Simulation summary

Bi12SiO20 in I23 | vdW-DF-cx | isotropic shear modulus 35.5 GPa | isotropic Young's modulus 90.2 GPa | isotropic Poisson's ratio 0.271 | elastic constant C11 134 GPa | elastic constant C12 31.8 GPa | elastic constant C13 31.8 GPa [expt.: shear modulus = 33 GPa, Young's modulus = 84 GPa, Poisson's ratio = 0.28, C11 = 128 GPa (295 K), C12 = 29.4 GPa (sillenite)]
Heusler Co2TiSi | optB88-vdW | lattice constant a 5.745 Å [expt.: a = 5.743 Å]
NaBa2Cu3S5 in No. 12 | RPBE | lattice constant a 16.838 Å | lattice constant b 5.669 Å | lattice constant c 10.558 Å | cell angle β 98.37 degrees
Cu2MnAl Heusler alloy in No. 225 | RPBE | spin moment of Mn 3.49 μB [expt.: ordered moment = 3.7 μB (for Mn, 77 K, neutron diffraction)]
Ir3Ge7-type trimolybdenum heptaantimonide | revPBE | lattice constant a 9.704 Å [expt.: a = 9.591 Å (Ir3Ge7 type)]
Sr2AlNbO6 in Fm-3m | RPBE | lattice constant a 7.918 Å [expt.: a = 7.786 Å (experimental cell edge)]
SrMg3SiN4 in No. 88 | optB86b-vdW | formation energy -1.2 eV per atom
cubic cadmium difluoride | HSE06+D3 | static dielectric constant 8 [expt.: static permittivity = 8.33 (300 K, 100 kHz to 10 MHz)]
AlB2-type vanadium diboride | LAK | formation energy -0.7 eV per atom [expt.: formation enthalpy = -203.67 kJ/mol, or -0.70363 eV/atom (298 K)]
TlPbI3 in Cmcm, on the r2SCAN+rVV10 structure | an optimally tuned hybrid with spin-orbit coupling | calculated band gap 2.5 eV [expt.: band gap = 2.3 eV (indirect)]
lanthanum hexaboride in No. 221, geometry: r2SCAN | HSE06 | calculated band gap 0.0 eV
TlCuSe2 in No. 122 | PBEsol | lattice constant a 5.848 Å | lattice constant c 11.773 Å [expt.: a = 5.844, c = 11.65 Å (chalcopyrite, L.T., 298 K)]
trinickel tellurate in No. 146 | HSE06+D3 (remark: D3 may have made this false; near a switch in D3) | Debye temperature 571 K
anhydrous lithium hydroxide in No. 129 | r²SCANh | calculated least direct gap 5.79 eV
rhombohedral diantimony tritelluride | rVV10 | volume 34 Å³ per atom [expt.: volume = 31.97 Å³/atom (302 K, diffraction)]
Zn2MoO4(TeO3) in No. 4, geometry: r2SCAN | LC-ωPBE | calculated least direct gap 10.14 eV
cubic germanium(II) telluride | B3LYP | calculated least direct gap 1.22 eV
CaZn2P2 in No. 164 | rVV10 | volume 20 Å³ per atom [expt.: volume = 19.31 Å³/atom (diffraction)]
zinc tungsten oxide in No. 13 | HSE06 | formation energy -2.0 eV per atom [expt.: formation enthalpy = -293 kcal/mol, or -2.12 eV/atom (298 K)]
pyrite-type osmium diselenide | r²SCANh | formation energy -0.3 eV per atom [expt.: formation enthalpy = -28.7 kcal/mol (298 K)]
D022 TaPd3 in I4/mmm | r²SCAN | net magnetic moment 0.0 μB per atom
NaCl-type caesium hydride | HSEsol | calculated least direct gap 3.04 eV [expt.: band gap = 4.4 eV (at zero pressure)]
B3 aluminum monophosphide | HSE06 | formation energy -0.7 eV per atom [expt.: formation enthalpy = -167 kJ/mol (zinc blende, 298 K)]
aurous iodide in No. 138 | HSEsol | calculated least direct gap 2.86 eV
zinc-blende cadmium(II) selenide | revPBE | volume 31 Å³ per atom [expt.: CdSe (P63mc): volume = 28.05 Å³/atom (diffraction)]
zinc aluminate spinel | revPBE+D3 (remark: the highest polar mode's) | TO phonon at Γ 648 cm⁻¹
benitoite-type BaTiSi3O9 | HSEsol | isotropic shear modulus 63.8 GPa | isotropic Young's modulus 164 GPa | isotropic Poisson's ratio 0.283 | elastic constant C11 202 GPa | elastic constant C12 71.6 GPa | elastic constant C13 88.0 GPa
CaSnSiO5 in No. 15 | PBE+D3 | static dielectric constant 22 [expt.: static permittivity = 11.4 (polycrystal, microwave dielectric measurement)]
KAsSe2 in Cc | LDA | volume 28 Å³ per atom [expt.: KAsSe2 (P1): volume = 30.79 Å³/atom (diffraction)]
monoclinic aluminium molybdate, at the r2SCAN+rVV10 geometry | r²SCAN | electronic permittivity 3.15
bromellite (beryllium monoxide), geometry: r2SCAN | r²SCAN with independent particles and G0W0's gap, at long wavelengths | refractive index 1.63 | birefringence 0.0114 [expt.: refractive index = 1.72 (hexagonal, at 589 nm), size of the birefringence = 0.015 (bromellite, at 589 nm)]
LaPt in Cmcm | PBEsol | formation energy -1.1 eV per atom [expt.: formation enthalpy = -199 kJ/mol, or -1.03 eV/atom (298 K, high temperature calorimetry)]